Calculated properties

At the PBE level, Mo1 N4 Ta1 W2 (space group No. 156) shows a formation energy of -0.41 eV/atom.

At the rev-vdW-DF2 level, the (001) surface of HfMo2Si6 (space group C222) (19.5 Å film) shows a density of states N(E) averaged over approximately E_F ± 0.2 eV of 0.369 states/eV per atom.

According to PBEsol, Co8 Nb1 Ta2 Ti1 (space group No. 156) has a lattice parameter a of 4.693 Å and a unit-cell edge length c of 7.622 Å.

According to PBE+D3(BJ), Ga2SbAs (space group P4mm) has an average volume per atom of 22.0 Å³ per atom.

At the SevenNet-0 (machine-learned potential) level, paraelectric lithium tantalate shows an average volume per atom of 11.0 Å³ per atom. Experimentally, LiTaO3 (R3c) has a volume of 10.56 Å³/atom (diffraction).

According to RPBE+D3, the Ga1 In1 N1 Sb1(11-20) surface (space group No. 156) (7.7 Å film) (remark: doubtful: it includes the strain energy of another functional's geometry) has a surface energy of 0.31 J/m².

According to SevenNet-l3i5 (machine-learned potential), PtCoNi2Al4 (space group P4mm) has a formation energy of -0.74 eV/atom.

According to PBEsol, Cr2 Ge6 Mo1 (space group No. 21) has a theoretical electronic band gap of 0.00 eV.

At the PBEsol level, the potassium lutetium tetrafluoride(11-20) surface (space group No. 166) (3.9 Å film) (remark: doubtful) shows an ionization potential (IP) of 7.14 eV.

According to PBE+D3(BJ), arsenic incorporated on the selenium sublattice (site 3 of 3) in Mo1 Se6 Te2 W3 (space group No. 25) (1 in 12) has a lattice parameter a of 3.325 Å, a lattice parameter b of 13.09 Å, a unit-cell edge length c of 5.760 Å, an average nearest-neighbor distance at the 3-coordinate dopant site of 2.564 Å and a relative change in mean atomic volume of -0.592 %.

According to PBE, Cu substituting for Zn (site 2 of 6) in MgZn3O4 (space group Pm) (1 in 12) (remark: doubtful: it includes the strain energy of another functional's geometry) has a substitutional energy of 2.18 eV.

At the PBE+D3 level, the Al1 In1 N2(11-20) surface (space group No. 156) (6.6 Å film) (remark: doubtful: it includes the strain energy of another functional's geometry) shows a surface energy of 1.59 J/m².